| Compound | Space group | lab value | Theory | Volume [Å³ per atom] |
|---|---|---|---|---|
| matlockite (PbFCl) | P4/nmm | volume 20.31 Å³/atom (diffraction) | GGA-PBEsol | 19.8 |